At the PBEsol level, intermetallic CoNiAl₂ (Fm-3m, #225) shows a formation energy of -0.59 eV/atom. According to SCAN+rVV10, Rb₂ZrClBr₅ (I4mm, #107) has a formation energy of -2.08 eV/atom. At the r²SCAN level, SrMg₂AgSi (strontium magnesium silver silicide) (I4mm, #107) shows a formation energy of -0.33 eV/atom. At the RPA@r2SCAN level, intermetallic Pd₃Sn (P6₃/mmc, #194) shows a formation energy of -0.54 eV/atom. At the r²SCAN level, intermetallic LaPd₄Al₃ (R-3m, #166) shows a formation energy of -0.91 eV/atom. At the r²SCAN level, CaCu₃SiGe₃O₁₂ (R-3, #148) shows a formation energy of -1.79 eV/atom. At the PET-OMat-S (machine-learned potential) level, intermetallic Ru₂Ni₃ (Immm, #71) shows a formation energy of 0.11 eV/atom. At the r²SCAN level, Ca4Ga3Ge (Pmm2) shows a formation energy of -0.61 eV/atom. According to r²SCAN, LaLuAg₂O₆ (lanthanum lutetium silver oxide) (R32, #155) has a formation energy of -1.84 eV/atom. At the PBEsol level, intermetallic W₂Cu₅Pt₇Pd₂ (I-42m, #121) shows a formation energy of -0.12 eV/atom. At the vdW-DF level, Hf4Pd2AgAu5 (I4mm) (I4mm order with 50% unlike pairs) (remark: doubtful: it includes the strain energy of another functional's geometry) shows a formation energy of -0.55 eV/atom. According to vdW-DF-cx, LiCdInTe₂Se (P1, #1) (P1 chemical order, 56% hetero-pairs) (remark: doubtful: it includes the strain energy of another functional's geometry) has a formation energy of -0.58 eV/atom. According to MACE-MPA-0 (machine-learned potential), BaAl2TiO6 (I-42m) has a formation energy of -2.81 eV/atom. According to PBEsol, Mg2Ni (Fm-3m) has a formation energy of 0.09 eV/atom. Experimentally, Mg2Ni (P6222) has a formation enthalpy of -39.7 kJ/mol, or -0.137 eV per atom (by calorimetry). According to vdW-DF, intermetallic NbCo₆Ti₅ (Cmmm, #65) (remark: doubtful: it includes the strain energy of another functional's geometry) has a formation energy of -0.33 eV/atom. According to rev-vdW-DF2, BiAs₂PSe₂Te₄ (Pm, #6) has a formation energy of -0.03 eV/atom. At the SevenNet-0 (machine-learned potential) level, intermetallic CeNi₂Al₃ (P6/mmm, #191) shows a formation energy of -0.63 eV/atom. According to SCAN+rVV10, BiAsS₄ (I-4, #82) (remark: doubtful: it relaxed to a cell whose proportions differ from the given one's by over 8%) has a formation energy of -0.09 eV/atom. At the AM05 level, Rb₂Hg₃Sn₂S₈ (rubidium mercury tin sulfide) (P-1, #2) (remark: doubtful: it includes the strain energy of another functional's geometry) shows a formation energy of -0.55 eV/atom. According to PBE+U, Sr₃Fe₂Ge₄O₁₄ (C2, #5) has a formation energy of -2.45 eV/atom. According to SevenNet-0 (machine-learned potential), potassium fluoroselenite (KSeO₂F) (P2₁/m, #11) has a formation energy of -1.59 eV/atom. At the PBEsol level, VCr₂MgB₄ (vanadium chromium magnesium boride) (Pmmm, #47) shows a formation energy of -0.49 eV/atom. At the PBEsol level, CdSn2Se2Te (Fmmm) shows a formation energy of -0.38 eV/atom. At the PET-OMat-S (machine-learned potential) level, intermetallic Zr₃Ti₃Sn₂Ga (P-62m, #189) shows a formation energy of -0.48 eV/atom. At the PET-OMat-S (machine-learned potential) level, Ge₃Sb₂Se₃Te₃ (R3m, #160) (remark: doubtful: it includes the strain energy of another functional's geometry) shows a formation energy of -0.13 eV/atom. According to HSE06, Sc₆TeO₄ (C2/m, #12) has a formation energy of -2.18 eV/atom. According to MS-PBEl, Au₆CdSb (gold cadmium antimonide) (Pmm2, #25) has a formation energy of -0.06 eV/atom. According to rev-vdW-DF2, ReNb₂S₃Se₃ (P3m1, #156) has a formation energy of -0.72 eV/atom. At the PBEsol level, MgSn₂P₂ (magnesium tin phosphide) (Cmc2₁, #36) shows a formation energy of -0.19 eV/atom. According to optB88-vdW, Rb₂SnClBr₅ (I4mm, #107) has a formation energy of -1.56 eV/atom. According to PET-MAD-S 1.6 (machine-learned potential), BaKBiTe₃ (barium potassium bismuth telluride) (P2₁/m, #11) has a formation energy of -1.18 eV/atom. According to MACE-MPA-0 (machine-learned potential), ErOH (F-43m, #216) has a formation energy of -2.41 eV/atom.